Calculated properties

Ge3Si3N8 [No. 5], +2% biaxial strain in the (010) plane
functional: PET-OMat-S (machine-learned potential)
cell volume per atom: 11 A^3/atom

Zr3Al3C5 [No. 194], -3% biaxial strain in the (10-10) plane
functional: DFT (PBEsol)
cell volume per atom: 11 A^3/atom

ScCoSi [Pnma], -1.5% uniaxial strain along [100]
functional: MACE-MPA-0 (machine-learned potential)
cell volume per atom: 14 A^3/atom

BaSrCaMgSi2O8 [No. 156], -1.5% uniaxial strain along [0001]
functional: PET-OMAD-S (machine-learned potential)
cell volume per atom: 13 A^3/atom

BaFeCoAs2 [No. 119], -2.4% biaxial strain in the (100) plane
functional: MACE-MPA-0 (machine-learned potential)
cell volume per atom: 19 A^3/atom

Ni4GeSi3 [No. 146], -1% biaxial strain in the (0001) plane
functional: r2SCAN meta-GGA
cell volume per atom: 11 A^3/atom

wurtzite AlSb [P63mc], +1% biaxial strain in the (11-20) plane
functional: SevenNet-l3i5 (machine-learned potential)
cell volume per atom: 31 A^3/atom
experimental value: unstrained AlSb (F-43m): volume = 28.86 Å³/atom (diffraction)

B1 VC
functional: PET-OMAD-S (machine-learned potential)
cell volume per atom: 9 A^3/atom
experimental value: volume = 9.14 Å³/atom (diffraction)

Ca2AsH [No. 123]
functional: DFT (PBE)
cell volume per atom: 22 A^3/atom

SrZrPd2Sb2 [No. 160]
functional: LAK
cell volume per atom: 26 A^3/atom

TiO2(B), +2.4% biaxial strain in the (001) plane
functional: DFT-LDA
cell volume per atom: 12 A^3/atom
experimental value: unstrained TiO2 (P42/mnm): volume = 10.41 Å³/atom (diffraction)

2H-WTe2, +0.8% biaxial strain in the (0001) plane
functional: rev-vdW-DF2
cell volume per atom: 26 A^3/atom